With r²SCANh, we obtain for Ag2HgSnTeSe3 [Cm] a calculated band gap E_g of 0.31 eV.

Calculations on Zr3WN6 [Iba2] with HSE yield a calculated band gap E_g of 2.42 eV.

With rev-vdW-DF2, we obtain for hexagonal antiperovskite Ba3SbN a calculated band gap E_g of 0.75 eV.

With an optimally tuned hybrid with spin-orbit coupling, we obtain for Y2ZrO5 [C2/c] a calculated band gap E_g of 5.58 eV.

Calculations on orthorhombic In2Mo3O12 with r²SCAN+U yield a calculated band gap E_g of 4.48 eV.

Calculations on PbSnTeO6 [P-31c] with HSE yield a calculated band gap E_g of 3.24 eV.

With r²SCAN, we obtain for LaPdIn2 [Cmcm] a calculated band gap E_g of 0.00 eV.

With HSE, we obtain for Sm6NpO12 [R-3] (remark: 4f levels left out) a calculated band gap E_g of 3.73 eV.

Calculations on KInTe2 [I4/mcm] with G0W0 with spin-orbit coupling yield a calculated band gap E_g of 2.09 eV.

Calculations on Ag2CdSnTe4 [I-42m] with HSE06+D3 yield a calculated band gap E_g of 0.70 eV.

Calculations on Ag2MgSnSe2S2 [C2] with HSE yield a calculated band gap E_g of 1.64 eV.

Calculations on LaBiO4 [C2/c] with HSE yield a calculated band gap E_g of 2.68 eV.

Calculations on Zn2Ge2AsP3 [C2] with HSE yield a calculated band gap E_g of 1.79 eV.

With r²SCAN, we obtain for melilite-type Er2Be2GeO7 (remark: 4f levels left out) a calculated band gap E_g of 5.27 eV.

With DD-RSH-CAM with spin-orbit coupling, we obtain for GeSiS3 [P21/c] a calculated band gap E_g of 3.27 eV.

Calculations on In2BiSb [I-42d] with r²SCAN+rVV10 yield a calculated band gap E_g of 0.00 eV.

Calculations on CdSb2O6 [P-31m] with HSE yield a calculated band gap E_g of 3.63 eV. Experiment gives it a band gap of 3.48 eV (powder, diffuse reflectance).

Calculations on La3Ni2Si2N3 [I4/mmm] with r²SCAN+rVV10 yield a calculated band gap E_g of 0.00 eV.

Calculations on Zn3Mo2O9 [P21/m] with DD-r²SCANH with spin-orbit coupling yield a calculated band gap E_g of 5.85 eV.

With HSE, we obtain for Mn4H7 [P63/mmc] a calculated band gap E_g of 2.18 eV.

With r²SCAN+U, we obtain for ZnCrF5 [P-1] a calculated band gap E_g of 3.04 eV.

Calculations on La2CoGaO6 [R-3] with HSE yield a calculated band gap E_g of 3.68 eV.

With HSE06+D3, we obtain for Nd2GeBr2 [P-3m1] (remark: 4f levels left out) a calculated band gap E_g of 0.34 eV.

Calculations on AlAsO4 [I-4] with G0W0 with spin-orbit coupling yield a calculated band gap E_g of 8.57 eV.

Calculations on Ba2GeTe2S2 [P21/m] with HSE yield a calculated band gap E_g of 1.61 eV.

Calculations on TiNb2O6 [P321] with r²SCAN yield a calculated band gap E_g of 0.00 eV.

With DD-r²SCANH with spin-orbit coupling, we obtain for PbZrO4 [I41/a] a calculated band gap E_g of 3.33 eV.

Calculations on MgHg2ZnSe4 [I-4] with HSE yield a calculated band gap E_g of 1.35 eV.

With HSE, we obtain for As2O5 [P41212] a calculated band gap E_g of 3.79 eV.

With HSE, we obtain for Li2ZnSiTe4 [I-42m] a calculated band gap E_g of 1.82 eV.

With HSE, we obtain for InAl4As5 [Imm2] a calculated band gap E_g of 1.89 eV.

Calculations on Rb4HfO4 [P21/c] with HSE yield a calculated band gap E_g of 4.11 eV.